Computed values

Formula	Space group	System	Method	Remark	Static ε_r	experimental value
hexagonal SrCaNCl	P-6m2	-	DFT (r2SCAN)	-	13	-
Na2KPS4	I-42m	-	SG4	-	9	-
rhombohedral ordered Sc0.25Al0.75N	R3m	biaxially strained by +1.5% in the (0001) plane	DFT (r2SCAN)	-	10	Sc0.25Al0.75N (wurtzite, P63mc): static permittivity 12.5 (film, along c, impedance spectroscopy)
monoclinic ordered Hf0.5Zr0.5O2	Pc	+1% equibiaxial strain in (001), other strain components zero	DFT (PBEsol)	-	26	Hf0.5Zr0.5O2 (alloy, Pca21): static permittivity 36 (10 nm film, 1 kHz, zero bias, oxygen-rich (10 s ozone dose), ferroelectric, small-signal capacitance)
monoclinic GaAlInB2N5	Cm	-	DFT (PBEsol)	-	14	-
cubic LiTaIrAl	F-43m	-	DFT (PBEsol)	-	33	-
tetragonal Ca3AsBrCl2	P4/mmm	-	DFT (r2SCAN)	-	10	-
hexagonal CaCdAsH	P63mc	under uniaxial strain of +0.5% in the [11-20] direction	DFT (r2SCAN)	-	16	-
rhombohedral Rb3WO3F3	R3	+1.5% [1-100]/[11-20] shear strain	DFT (PBEsol)	-	8	-
orthorhombic SrCa2SSe2	Immm	biaxially strained by -2.4% in the (001) plane	DFT (r2SCAN)	-	11	-
cubic LiTiRhPb	F-43m	-	DFT (r2SCAN)	-	35	-
FrKF2	R-3m	-3.6% biaxial strain in the (0001) plane	DFT (r2SCAN)	-	7	-
monoclinic ordered Mg0.2Zn0.8Se0.6Te0.4	Cm	+2% equibiaxial strain in (001), other strain components zero	DFT (PBEsol)	doubtful	11	-
monoclinic ordered InTa0.5Nb0.5O4	P2	-	DFT (PBEsol)	-	19	-
orthorhombic Bi2GeO5	Cmc21	-	DFT (PBEsol)	-	31	-
B2S3	Cmc21	+0.5% uniaxial strain along [100]	DFT (PBEsol)	-	9	-
B1 ZnO	-	under uniaxial strain of -1.5% in the [111] direction	PBEsol+D4	-	24	unstrained ZnO (P63mc): static permittivity 8.75
cubic Hf3N4	I-43d	+3% uniaxial strain along [110]	DFT (r2SCAN)	-	44	Hf3N4 (amorphous): static permittivity 30 (film, grown by atomic layer deposition)
cubic NbOsBi	F-43m	-	DFT (PBEsol)	doubtful	42	-
tetragonal SrHfO3	I4/mcm	biaxially strained by +1% in the (001) plane	DFT (PBEsol)	-	55	unstrained SrHfO3 (Pnma): static permittivity 31 (ceramic, at 1 MHz)
BaCl2	P-62m	-	DFT (r2SCAN)	-	11	BaCl2 (Pnma): static permittivity 11.4 (298 K, at 60 MHz)
tetragonal BeZn3S4	I-42m	-	SG4	-	9	-
FrAg3S2	P-3m1	-	DFT (PBEsol)	-	7	-
tetragonal CdGa2O4	P-42m	biaxially strained by -1.2% in the (001) plane	DFT (PBEsol)	-	8	-
chalcopyrite Ga0.5Al0.5P	-	-	DFT (r2SCAN)	-	10	-
tetragonal RbCaSb	P4/nmm	-	DFT (PBEsol)	-	12	-
monoclinic ordered Cd0.25Zn0.75WO4	P2	biaxially strained by +2% in the (100) plane	DFT (r2SCAN)	-	20	-
triclinic LuMoO4Cl	P-1	biaxially strained by +1% in the (001) plane	DFT (PBEsol)	-	10	-
RbKCaSnO4	P2/m	-	DFT (r2SCAN)	-	11	-
RbK2ReO4	I-4	-	DFT (PBEsol)	-	8	-
rhombohedral Rb3YCl6	R-3	-	DFT (PBEsol)	-	6	-
triclinic Cd2Zn4Se4STe	P1	-	DFT (r2SCAN)	-	10	-